NiMnTi2N4 (I-4m2) by r2SCAN meta-GGA => heat of formation -1.07 eV atom⁻¹
Mg2Fe2SnGe (P4mm), double counting: fixed, bands: pbesol, kelvin: 600 by PBEsol+DMFT at 600 K with a fixed double counting, paramagnetic => Eg (DMFT, paramagnetic) 0.0 eV, m*/m_DFT from DMFT 2.18, DMFT electronic specific heat coefficient per formula unit 22.4 mJ/(mol K²), maximum single-axis long-lived local moment of the paramagnetic phase from DMFT 0.93 μB, highest DMFT-calculated instantaneous local moment along the quantization axis 1.93 μB
CrMnFeC (001) surface (Pna2₁) by r2SCAN meta-GGA => surface energy σ 2.07 J/m2
CsBiMoSe₅ (P1) by r2SCAN meta-GGA => heat of formation -0.70 eV atom⁻¹
ScRhW₃O₁₂ (R-3) by HSE06 hybrid DFT => calculated band gap Eg 3.86 eV
YPS₄ (P2₁/c) by r²SCAN+rVV10 => mass density 2.65 g/cm3, decomposition energy (negative if stable) 90 meV atom⁻¹, E_coh 4.51 eV atom⁻¹
MnP (Pnma) by GGA-PBEsol => bulk modulus K 210 GPa [expt.: bulk modulus = 116 GPa (MnP-type orthorhombic, high-pressure diffraction)]
Ni2GeTe5 (R3m) by r²SCAN+rVV10 => V/N 23.9 Å³/atom
SrCa4O5 (I4/m) by SCAN => mass density 3.79 g/cm3
LiAlW₂N₄ (P-3m1) by r2SCAN meta-GGA => V/N 9.3 Å³/atom
NaBaAlTeO6 (F-43m) by r2SCAN meta-GGA => total magnetic moment per atom 0.00 Bohr magnetons per atom
Mo(N3)3 (Pm-3m), (100) surface by GGA-PBEsol => E_vac − EF 5.25 eV
SrFe₄C₃ (P4/mmm), double counting: fixed, bands: pbesol, kelvin: 600 by PBEsol+DMFT at 600 K with a fixed double counting => magnetic-ion contribution to the states at the poorer edge of the DMFT gap (0 if there is no gap or a wide band sets it) 0.00 %
Fe₂(P₂O₇)Cl₂ (C2) by HSE06 hybrid DFT => calculated band gap Eg 3.71 eV
TiNbSe₂ (P6₃/mmc) by vdW-DF3-opt2 => mass density 7.19 g/cm3, decomposition energy (negative if stable) 96 meV atom⁻¹, DOS(EF) 0.67 per eV per atom
NiHf₂O₅ (P2₁/c) by r²SCAN+U => mass density 9.42 g/cm3, decomposition energy (negative if stable) 65 meV atom⁻¹